Computed values

At the r2SCAN with spin–orbit coupling level, NaSn2F5 in P42/nbc shows a valence-band spin splitting of 0.00 meV, a valence-band spin-splitting coefficient α of 0.00 eV Å, a conduction-band spin splitting of 0.00 meV and a coefficient α of the linear-in-k spin splitting in the conduction band of 0.00 eV Å.

According to r2SCAN, YPtSn2 in P4/nmm has an enthalpy of formation of -0.80 eV per atom.

According to r2SCAN, CaCo6Ga6 in Immm has a density of states at the Fermi level of 0.42 per eV per atom.

According to r2SCAN, YMo2Si2C in P4/mmm (remark: metallic, and in good metals electrons carry most of the heat) has a κ_el at room temperature from the Wiedemann–Franz relation of 12 W/(m·K), a Pugh's ductility index (B/G) of 2.08, a v_l of 7.00 km/s, a S-wave velocity V_S of 3.79 km/s, an average elastic wave velocity v_m of 4.23 km/s, a Debye temp. of 504 K and a theoretical minimum κ_L of 1.3 W/(m·K).

According to r2SCAN+rVV10, C12H12CuN10O6 in P-1 has an average volume per atom of 9.8 Å^3/atom. Experiment gives it a volume of 10.34 Å³/atom (173 K, diffraction).

According to r2SCAN, Ta3Nb2Au2 in P-1 has a density of states at the Fermi level of 0.75 per eV per atom.

According to HSE06, trirutile-type Al2TeO6 has a calculated direct band gap of 4.23 eV, a calculated E_g (with SOC) of 4.24 eV and a calculated smallest same-k valence-to-conduction gap with SOC of 4.24 eV.

At the r2SCAN level, Ba3Pd3Ga in C2/m shows an elastic stiffness C11 of 36.9 GPa, an elastic stiffness C12 of 19.2 GPa, an elastic stiffness C13 of 20.6 GPa, an elastic stiffness C22 of 55.2 GPa, an elastic stiffness C23 of 29.7 GPa and an elastic stiffness C33 of 52.4 GPa.

According to r2SCAN, Ba2AuZn2 in C2/m (remark: metallic, and in good metals electrons carry most of the heat) has a Pugh's ductility index (B/G) of 3.34, a v_l of 2.50 km/s, a S-wave velocity V_S of 1.15 km/s, an average elastic wave velocity v_m of 1.30 km/s, a Debye temp. of 123 K and a theoretical minimum κ_L of 0.27 W/(m·K).

According to r2SCAN, La2RhPtP2 in P-6m2 has a La 5d orbital occupancy per atom of 2.0, an occupied La 5d band centre relative to E_F of -2.88 eV, a La 4f orbital occupancy per atom of 0.2, an occupied La 4f band centre relative to E_F of -1.91 eV, a Rh 4d orbital occupancy per atom of 8.4 and an occupied Rh 4d band centre relative to E_F of -2.40 eV.

According to r2SCAN, TiMoN in P4/nmm has a mean Ti Bader volume of 8.4 Å3, a mean Mo Bader volume of 15.9 Å3 and a mean N Bader volume of 11.0 Å3.

At the HSE06 level, Ba5Al2As6 in Pbam shows a calculated energy band gap of 0.66 eV.

According to r2SCAN, HfTi2NbN4 in P2/m has a N 2p orbital occupancy per atom of 4.2 and an occupied N 2p band centre relative to E_F of -5.75 eV.

According to r2SCAN+U+rVV10, CoSeO3·H2O in P21/c has an effective mass of electrons of 35.00 mₑ.

At the r2SCAN level, BaSr3Pd2O4F4 in P4mm shows a mean Ba Bader volume of 22.4 Å3, a mean Sr Bader volume of 16.0 Å3, a mean Pd Bader volume of 19.0 Å3, a mean O Bader volume of 12.4 Å3 and a mean F Bader volume of 14.8 Å3.

According to r2SCAN, VCrC in P3m1 has an average volume per atom of 10.3 Å^3/atom.

According to HSE06, AlW3O8 in P-1 has a calculated energy band gap of 0.84 eV.

According to r2SCAN with spin–orbit coupling, SrN2Br2 in C2/m has a valence-band spin splitting of 0.00 meV, a valence-band spin-splitting coefficient α of 0.00 eV Å, a conduction-band spin splitting of 0.00 meV and a coefficient α of the linear-in-k spin splitting in the conduction band of 0.00 eV Å.

At the r2SCAN level, ScRhGe in Ima2 shows a Ge 4p orbital occupancy per atom of 3.1 and an occupied Ge 4p band centre relative to E_F of -3.22 eV.

At the r2SCAN level, LaB4 in P4/mbm shows an average volume per atom of 11.2 Å^3/atom. In experiments on LaB4 (P4/mbm), the volume is 11.21 Å³/atom (diffraction).

At the r2SCAN level, Bi3InO7 in C2221 shows an electron effective mass along the a axis of 0.75 mₑ, an electron effective mass along the c axis of 2.1 mₑ and an electron effective mass along the b axis of 5.4 mₑ.

According to r2SCAN+U+rVV10, CrHP2O7·7H2O in P-1 has a width of the fully spin-polarized energy window below the VBM of 0.65 eV and an opposite-spin CBM relative to the overall CBM of 0.56 eV.

According to r2SCAN+rVV10 shifted to the HSE06 gap, AgBr2Cl6 in C2/c has a static index of refraction (electronic only) of 2.19, a high-frequency dielectric constant ε_∞ of 4.78, a refractive index at 589 nm of 2.25, a double refraction at long wavelengths of 0.374, a birefringence at 589 nm of 0.397 and an E_onset (direct absorption, α = 1/μm) of 1.42 eV.

According to r2SCAN+rVV10, In2Pa2S5 in Cmce has an In 5s orbital occupancy per atom of 1.8, an occupied In 5s band centre relative to E_F of -3.86 eV, an In 5p orbital occupancy per atom of 0.9, a Pa 6d orbital occupancy per atom of 2.5, a Pa 5f orbital occupancy per atom of 1.7 and an occupied Pa 5f band centre relative to E_F of -1.90 eV.

According to r2SCAN, LiSc2Mg5 in I4/mmm has a volume-specific absorption cross-section σ_abs/V of a small sphere in H₂O (400–700 nm) of 16 μm²/μm³ and a volume-specific absorption cross-section σ_abs/V of a small sphere in H₂O (700–1350 nm) of 6.2 μm²/μm³.

At the r2SCAN+rVV10 level, C32H30N4O10 in P-1 shows an effective mass of electrons of 4.70 mₑ.

At the r2SCAN level, TiNb11 in Cmmm shows an elastic stiffness C44 of 10.7 GPa, an elastic stiffness C55 of 11.7 GPa and an elastic stiffness C66 of 53.8 GPa.

According to r2SCAN+rVV10, LaTaS4 in I41/amd has a shear modulus of 15.8 GPa, a modulus of elasticity in tension of 43.3 GPa, a Poisson's ratio σ of 0.37, a crystallographic density D_x of 4.42 g/cm3, a hydrostatic bulk modulus of 55.0 GPa and a universal elastic anisotropy index of 8.5.

At the r2SCAN shifted to the HSE06 gap level, BaSrW2O8 in I-4m2 shows a refractive index for 589 nm light polarised normal to the c axis of 1.79 and a refractive index along the c axis at 589 nm of 1.88.

According to r2SCAN, Ti6VRh5 in Immm has an average Ti Bader charge of 1.33 e, an average V Bader charge of -0.11 e and an average Rh Bader charge of -1.57 e.

At the r2SCAN+rVV10 level, CrSI in Pmmn shows a m_h* (∥ b) of 0.75 mₑ, a hole mass parallel to the c-axis of 2.8 mₑ and a m_h* (∥ a) of 3.5 mₑ.

At the r2SCAN+U level, LiV2(PO4)3 in P21/c shows a net magnetization of 0.11 T.